HSE06 predicts that ordered CrSeCl0.5I0.5 (space group Pmm2, #25) (biaxially strained by +3% in the (001) plane) has a magnetic moment per atom of 1.00 μB per atom.

PBEsol gives Mg5Mn2Se3Te4 (space group R3m, #160) a magnetic moment per atom of 0.71 μB per atom.

In the lab, unstrained Fe2O3 (phase not stated) shows a saturation moment per atom of 0.48 μB (saturation moment at 0 K, printed per Fe atom, ferromagnetic form). r²SCAN predicts that CaIrO3-type Fe2O3 (biaxially strained by -2.4% in the (010) plane) has a magnetic moment per atom of 1.95 μB per atom.

As measured, Fe0.25Co0.25Ni0.25Pd0.25 (alloy, Fm-3m) has a saturation moment per atom of 1.458 μB (50 K, isothermal magnetization curve). WC gives FeCoPdNi (space group P2/m, #10) a magnetic moment per atom of 1.38 μB per atom.

PBEsol+SOC gives RaVF6 (space group R-3m) a magnetic moment per atom of 0.12 μB per atom.

Measurements on unstrained Mn4N (Pm-3m) find a saturation moment per atom of 0.2 μB (0 K). r²SCAN predicts that Mn4N (space group Pm-3m) (-1.6% uniaxial strain along [111]) has a magnetic moment per atom of 2.79 μB per atom.

r2SCAN+SOC gives Fe4Pt3Pd (space group Pmmm, #47) a magnetic moment per atom of 1.76 μB per atom.

r2SCAN+rVV10 predicts that YFeB (space group P4/nmm, #129) (biaxially strained by +3% in the (001) plane) (remark: doubtful: it relaxed to a cell whose proportions differ from the given one's by over 8%) has a magnetic moment per atom of 0.51 μB per atom.

MS2 predicts that Mn2Ge (space group P6_3/mmc, #194) has a magnetic moment per atom of 1.24 μB per atom.

HSEsol gives MnTiF6 (space group P-1, #2) a magnetic moment per atom of 0.00 μB per atom.

rVV10 gives ordered TaReS0.5Te3.5 (space group P3m1, #156) a magnetic moment per atom of 0.04 μB per atom.

r²SCAN predicts that CsMn4O5F (space group P-4m2, #115) has a magnetic moment per atom of 0.00 μB per atom.

r²SCAN gives CdMnTe2 (space group Cm, #8) (biaxially strained by -2% in the (001) plane) a magnetic moment per atom of 0.00 μB per atom.

PBEsol gives K2PbMnV2O8 (space group P-3m1, #164) (lattice fixed to that of K2BaMnV2O8) a magnetic moment per atom of 0.36 μB per atom.

r²SCAN predicts that LaCrO4 (space group I4_1/a, #88) (ferromagnetically ordered) has a magnetic moment per atom of 0.17 μB per atom.

r²SCAN gives NiPd4In (space group Cmmm) a magnetic moment per atom of 0.19 μB per atom.

r²SCAN gives CoSnO3 (space group R-3, #148) a magnetic moment per atom of 0.60 μB per atom.

r²SCAN gives Fe4PdAl2 (space group R-3m, #166) (under 2 GPa pressure) a magnetic moment per atom of 1.32 μB per atom.

PBEsol predicts that ErCoC (space group P4_2/mmc, #131) (+0.8% axial strain in the [100] direction) has a magnetic moment per atom of 1.06 μB per atom.

r²SCAN gives NdZnAl (space group P-62m, #189) a magnetic moment per atom of 1.25 μB per atom.

When unstrained CrFeCoGe (F-43m) is measured, the saturation moment per atom is 0.75 μB (polycrystal, 5 K, M(H) in a PPMS). SCAN+rVV10 gives quaternary Heusler CrFeCoGe (space group F-43m) (-1.6% biaxial strain in the (001) plane) (remark: doubtful: the cells may be in different spin or electronic states, so their differences needn't come from the stated change) a magnetic moment per atom of 0.75 μB per atom.

r²SCAN gives Co2O (space group P-31m, #162) a magnetic moment per atom of 1.47 μB per atom.

PBEsol+U+SOC predicts that BeMnTe2 (space group I-42d, #122) has a magnetic moment per atom of 0.00 μB per atom.

rev-vdW-DF2 gives CuSiO3 (space group Pmma, #51) (remark: not the ground state) a magnetic moment per atom of 0.20 μB per atom.

HSE06 predicts that MnAu (space group P4/mmm, #123) (lattice fixed to that of MnPd) has a magnetic moment per atom of 0.00 μB per atom.

r2SCAN+rVV10 gives MgZnPbMnO6 (space group R3) a magnetic moment per atom of 0.30 μB per atom.

HSEsol gives BaCrF6 (space group R-3m) (spins ferromagnetic) a magnetic moment per atom of 0.25 μB per atom.

TPSS predicts that Ta3Cr3C2N4 (space group P3m1, #156) has a magnetic moment per atom of 0.56 μB per atom.

LDA gives ScFeC2 (space group Amm2) (+1.6% biaxial strain in the (001) plane) a magnetic moment per atom of 0.17 μB per atom.

HSE06 predicts that Ni2SbAsO8 (space group Imm2) has a magnetic moment per atom of 0.17 μB per atom.

PBEsol+SOC gives HoSH (space group P-6m2, #187) a magnetic moment per atom of 1.28 μB per atom.

HSE06 predicts that CoAgRu6 (space group P2/m, #10) (lattice fixed to that of CoAgCu6) has a magnetic moment per atom of 0.25 μB per atom.